{"compound": "SnGeSSe3", "space_group": "P3m1", "system": "under uniaxial strain of +2% in the [1-100] direction", "method": "HSE", "calculated electronic band gap [eV]": 0.57}
{"compound": "CaPbZr2O6", "space_group": "Amm2", "method": "GGA-PBEsol", "wavenumber of the lowest-lying optical phonon at the Brillouin zone centre (negative if imaginary) [cm⁻¹]": 41.92, "average high-frequency dielectric constant": 5.380, "directionally averaged long-wavelength refractive index": 2.320}
{"compound": "MoC", "space_group": "P63/mmc", "system": "constrained to the MoN lattice", "method": "LAK", "density of states N(E) averaged over approximately EF ± 0.2 eV [states/eV per atom]": 0.335, "mean Fermi speed [10⁵ m/s]": 4.096}
{"compound": "TiPtSi", "space_group": "F-43m", "method": "PBE0", "calculated electronic band gap [eV]": 2.37}
{"compound": "NdAlGe", "space_group": "I41md", "method": "LDA", "lattice constant a [angstrom]": 4.164, "c lattice constant [angstrom]": 14.62, "mass per unit volume [g/cm³]": 6.392, "⟨dNN⟩ [angstrom]": 2.671, "minimum distance from Nd to its nearest neighbors [angstrom]": 3.180, "maximum first-shell bond length around neodymium [angstrom]": 3.218, "experimental value": "a = 4.224, c = 14.624 Å (tetragonal LaPtSi type, 4.8 K, single crystal neutron diffraction)"}
{"compound": "GaNi2Cu", "space_group": "Fm-3m", "method": "LDA", "density of states N(E) averaged over approximately EF ± 0.2 eV [states/eV per atom]": 0.581, "mean Fermi speed [10⁵ m/s]": 4.921}
{"compound": "α-LaB3O6", "system": "(001) plane strained biaxially by +2.4%, remaining dimensions unchanged", "method": "PET-OMAD-S (machine-learned potential)", "strain energy per atom [meV/atom]": 6.636, "average in-plane stress (tensile positive) [GPa]": 3.163}
{"compound": "NaInFe4O8", "space_group": "F-43m", "method": "rSCAN", "remark": "not the ground state", "calculated electronic band gap [eV]": 0.44}
{"compound": "NbAg7", "space_group": "Im-3m", "method": "r²SCAN", "density of states N(E) averaged over approximately EF ± 0.2 eV [states/eV per atom]": 1.606}
{"compound": "Pd4Ni3", "space_group": "R-3m", "method": "GGA-PBEsol", "density of states N(E) averaged over approximately EF ± 0.2 eV [states/eV per atom]": 1.622, "spin polarisation in the vicinity of the Fermi level [%]": -67.78, "maximum spin magnetic moment on a single atom [μ_B]": 0.908}
{"compound": "BaTl2", "space_group": "P63/mmc", "system": "under biaxial strain of +1.5% in the (0001) plane", "method": "GGA-PBEsol", "strain energy per atom [meV/atom]": 3.436, "average in-plane stress (tensile positive) [GPa]": 1.199}
{"compound": "PbO", "system": "nanosheet", "method": "GGA-PBE", "VBM depth below vacuum [eV]": 4.52}
{"compound": "GaAlBP3", "space_group": "P3m1", "method": "PET-MAD-S 1.6 (machine-learned potential)", "formation energy per atom [eV/atom]": -0.34}
{"compound": "Cd6S5Te", "space_group": "P3m1", "system": "under biaxial strain of -1.5% in the (0001) plane", "method": "GGA-PBEsol", "relative change in the (0001) interplanar spacing [%]": 1.378}
{"compound": "MnRh3B2C2", "space_group": "P-6m2", "system": "under uniaxial strain of -1.2% in the [0001] direction", "method": "LDA", "mean transverse normal strain [%]": 0.482}
{"compound": "SnGe3S4", "space_group": "C2/m", "system": "-3% biaxial strain in the (001) plane", "method": "GGA-PBEsol", "calculated electronic band gap [eV]": 0.00, "experimental value": "Ge0.75Sn0.25S (Pnma): band gap 1.4 eV (nanostructure, diffuse reflectance)"}
{"compound": "Ag2H2OSe", "space_group": "Pm", "system": "+4.5% shear, axes [010] and [100]", "method": "GGA-PBEsol", "⟨dNN⟩ [angstrom]": 1.566, "minimum distance from Ag to its nearest neighbors [angstrom]": 2.170, "maximum first-shell bond length around silver [angstrom]": 2.366}
{"compound": "Pb2SnTiO6", "space_group": "P4mm", "method": "GGA-PBEsol", "directionally averaged hole effective mass (harmonic mean) [mₑ]": 0.577, "shear modulus (VRH average) [GPa]": 53.13, "Young's modulus (Voigt–Reuss–Hill average) [GPa]": 139.0, "elastic constant C11 [GPa]": 264.5, "elastic constant C12 [GPa]": 82.43}
{"compound": "ferroelectric LiTaO3", "system": "under biaxial strain of +1.2% in the (11-20) plane", "method": "HSE06@PBE", "calculated electronic band gap [eV]": 5.53, "experimental value": "unstrained LiTaO3 (R3c): band gap 4.53 eV (powder, diffuse reflectance)"}
{"compound": "Mg3ZnO4", "space_group": "Pm-3m", "system": "+2.4% shear, axes [001] and [110]", "method": "PBE+D3(BJ)", "remark": "without LO-TO splitting", "highest-frequency Γ mode without LO–TO splitting [cm⁻¹]": 527}
{"compound": "cubic perovskite MgTiO3", "system": "at p = 8 GPa", "method": "PBEsol+U", "wavenumber of the lowest-lying optical phonon at the Brillouin zone centre (negative if imaginary) [cm⁻¹]": -231.7}
{"compound": "CdAl", "space_group": "Fd-3m", "method": "GGA-PBEsol", "formation energy per atom [eV/atom]": 0.20}
{"compound": "ReMoSe4", "space_group": "P21/m", "method": "PBE+D3(BJ)", "mass per unit volume [g/cm³]": 8.294, "⟨dNN⟩ [angstrom]": 2.514, "lattice constant a [angstrom]": 5.890, "unit-cell parameter b [angstrom]": 3.259, "c lattice constant [angstrom]": 12.54, "conventional unit-cell parameter β [degrees]": 95.99}
{"compound": "SiGe", "space_group": "P63/mmc", "method": "MS2", "remark": "doubtful: it includes the strain energy of another functional's geometry", "formation energy per atom [eV/atom]": 0.46}